Q: What does rVV10 give for a neutral Mo-on-W antisite defect (Mo$_\text{W}$) (site 2 of 2) in ordered W$_{0.75}$Mo$_{0.25}$S$_2$ (No. 187) (calculated in a cell of 36 atoms)?
A: The calculated max. energy gap near E$_F$ is 0.830 eV and the calculated E$_{gap}$ (HOMO-LUMO) is 0.830 eV.
When W0.75Mo0.25S2 (alloy, P63/mmc) is measured, the band gap is 2.27 eV (1 layer, 300 K, scanning tunnelling spectroscopy).